First-principles data

Crystal	Space group	System	Theory	Magnetic moment [μB/atom]	expt.
CoNi2Zn (10-10)	No. 166	3.6 Å slab	r2SCAN	0.79	-
AlCo2Zr	No. 221	-	rev-vdW-DF2	0.25	AlCo2Zr (Fm-3m): saturation moment per atom = 0.1975 μB